Simulation summary

We ran MACE-MPA-0 (machine-learned potential) on wurtzite BP (space group No. 186) (uniaxial strain ∥ [11-20]: +3%) (remark: without LO-TO splitting) and found that its highest Γ-point phonon frequency is 503 cm⁻¹. As measured, unstrained BP (zinc blende, F-43m) has a highest zone-centre phonon of 794 cm⁻¹ (300 K, Raman scattering).
When Y2Pt8GaAl (space group No. 65) is calculated with PET-OMat-S (machine-learned potential) (remark: without LO-TO splitting), the highest Γ-point phonon frequency is 340 cm⁻¹.
When B2 CdAg is calculated with r²SCAN (remark: without LO-TO splitting), the highest Γ-point phonon frequency is 129 cm⁻¹.
When In2SbAs (space group No. 115) (uniaxial strain ∥ [001]: +3%) is calculated with MACE-MPA-0 (machine-learned potential) (remark: without LO-TO splitting), the highest Γ-point phonon frequency is 195 cm⁻¹.
We ran GGA-PBEsol on GeSi3 (space group No. 31) ((001)-plane biaxial strain: +1.5%, cell clamped out of plane) (remark: without LO-TO splitting) and found that its highest Γ-point phonon frequency is 476 cm⁻¹. When Si0.75Ge0.25 (diamond-type random alloy, Fd-3m) is measured, the highest zone-centre phonon is 502 cm⁻¹ (film, 300 K, Raman scattering).
We ran GGA-PBEsol on K2ClBr (space group No. 166) (ε_biax = -0.5% in the (0001) plane) (remark: without LO-TO splitting) and found that its highest Γ-point phonon frequency is 150 cm⁻¹.
We ran PET-OMat-S (machine-learned potential) on Re3MoO12 (space group No. 65) (remark: without LO-TO splitting) and found that its highest Γ-point phonon frequency is 881 cm⁻¹.
We ran GGA-PBEsol on BaHCl (space group No. 194) (in the unit cell of SrHCl) (remark: doubtful; without LO-TO splitting) and found that its highest Γ-point phonon frequency is 1167 cm⁻¹.